Calculated properties

With PET-OMat-S (machine-learned potential), we obtain for Co2B (space group I4/mcm) (+1.5% biaxial strain in the (001) plane) a mean atomic volume of 9 Å^3/atom. Measurements on unstrained Co2B (I4/mcm) find a volume of 8.85 Å³/atom (diffraction).

With rVV10, we obtain for Bi2 Ge1 Te4 (space group R-3m) ((0001) plane strained biaxially by -1%) a mean atomic volume of 34 Å^3/atom. In experiments on unstrained Bi2 Ge1 Te4 (R-3m), the volume is 29.61 Å³/atom (diffraction).